With r2SCAN, for the best-conducting or the mean polarisation, we obtain for CuLiSb (P6_3mc) an energy of the lowest plasmon for the best-conducting or the mean polarisation of 2.69 eV.
Calculations on BaCu2 (P6/mmm) with DFT-PBE yield a volume of 25.1 Å³/atom.
With DFT-r2SCAN, we obtain for B2C2Hf3 (R-3m) a volume of 11.4 Å³/atom.
Calculations on BaI3Tl (Pnma) with r2SCAN+rVV10 yield a volume of 42.3 Å³/atom.
With r2SCAN+U, we obtain for LiMnO2 (I41/amd) a volume of 8.9 Å³/atom. Measurements on LiMnO2 (Pmmn) find a volume of 9.17 Å³/atom (diffraction).
Calculations on KIO3 (R3c) with DFT-r2SCAN yield a hydrostatic piezoelectric coefficient of 47.5 pC/N, a largest piezoelectric shear coefficient of 66.4 pC/N and a largest coupling of a shear thickness vibration of 20.3 %.
With DFT-r2SCAN, we obtain for MgNa2S4Sn (P2/m) a volume of 20.3 Å³/atom.
With r2SCAN+rVV10, we obtain for AgBI4 (I-4) a net moment of 0.00 μB/atom.
With DFT-r2SCAN, we obtain for LiSc2Al (Fm-3m) a logarithmic mean energy of the phonons that couple of 22.9 meV and a product of λ and the phonons' mean square energy in r2SCAN of 126 meV².
Calculations on CSbTi2 (P6_3/mmc) with DFT-PBEsol yield an energy of formation of -0.77 eV/atom.
Calculations on AsCsF7Sb (P1) with PBE0 yield a net moment of 0.00 μB/atom.
Calculations on BaHg2In6 (P4/mmm) (wavelength: 633, thickness: 10) with PBEsol, from the optical spectrum yield a plasma energy of the free electrons of 5.17 eV.
Calculations on BaMg4Si3 (P4/mmm) with DFT-r2SCAN yield a highest vibration at Γ, without the longitudinal shift of 390 cm⁻¹, a lowest optical vibration of 105 cm⁻¹ and a frequency of Ba in step with its own copies of 86 cm⁻¹.
With r2SCAN+rVV10, from the optical spectrum, we obtain for Mo2BC (Cmcm) a plasma energy of the free electrons of 4.89 eV.
With DFT-PBE, we obtain for Bi2Pd2Sr (P4/nmm) (wavelength: 633, thickness: 10) a chroma C* of 5, a share of sunlight that a flat surface absorbs of 43 %, a share of daylight that a film 10 nm thick passes of 44 % and a width of the hyperbolic range of photon energy of 0.00 eV.
With r2SCAN, of the electrons alone, at long wavelengths, we obtain for Br3KMg (P6_3/mmc) a birefringence of 0.013 and a refractive index of 1.700.
Calculations on stannite Cu2HgSiTe4 with DFT-HSE06 yield a net moment of 0.00 μB/atom.
With the RPA on formation and cohesion (on PBE's orbitals), we obtain for NiAs-type cobalt monoantimonide a formation energy by the RPA of -0.17 eV per atom and a cohesive energy by the RPA of 3.60 eV per atom. Experiment gives it a formation enthalpy of -41.8 kJ/mol (hexagonal, 298 K).
Calculations on kesterite-type Ag2GeS4Zn with DFT-r2SCAN yield a mean electron mass of 0.20 m_e.
Calculations on As2CaO8Sn (C2/m) with r2SCAN with independent particles and HSE06's gap yield an electronic permittivity by independent particles of 3.07, a Abbe number of 45.8, a spread of the onset of absorption between polarisations of 1.02 eV and an absorption coefficient at 589 nm of 0.00 per μm.
Calculations on AgSTe (P2_13) with PBEsol with the coupling to phonons yield a Sommerfeld coefficient γ of 8.17 mJ/(mol K²).
With DFT-HSE06, we obtain for LaLiO6Ti2 (R3) a theoretical least direct gap of 4.36 eV.
Calculations on Sr2Pb (Pnma) with DFT-r2SCAN yield a theoretical least direct gap of 0.39 eV.
Calculations on Al2Cu4Pd (R-3m) (wavelength: 800, thickness: 10) with DFT-PBEsol yield a yellowness b* of 21, a chroma C* of 30, a share of sunlight that a flat surface absorbs of 24 %, a transmittance of daylight through a film 10 nm thick of 62 %, a width of the hyperbolic range of photon energy of 0.00 eV and a contrast of the reflectance between polarisations at 800 nm of 2 points.